First-principles data

| Formula | Symmetry | Theory | Remark | Formation energy [eV atom⁻¹] | measured |
|---|---|---|---|---|---|
| IrCu15 | P-6m2 | DFT (LDA) | doubtful: it includes the strain energy of another functional's geometry | 0.05 | - |
| MgSb2O6 | #12 | DFT-r2SCAN | - | -1.81 | MgSb2O6 (bystromite (tetragonal), P42/mnm): formation enthalpy = -1743 kJ/mol (powder, 298.15 K, high-temperature oxide melt solution calorimetry) |
| Sc2GeSe | #69 | SevenNet-l3i5 (machine-learned potential) | - | -1.25 | - |
| CsAuF4 | #123 | DFT (LDA) | - | -1.87 | - |
| Mg4IrAuIn2 | P-6m2 | DFT-r2SCAN | - | -0.38 | - |
| AlB4N5 | #119 | LAK | - | -1.14 | - |
| Li2MgSnTe4 | I-4 | MACE-MPA-0 (machine-learned potential) | - | -0.69 | - |
| InGa6N5As2 | #160 | DFT-r2SCAN | - | -0.33 | - |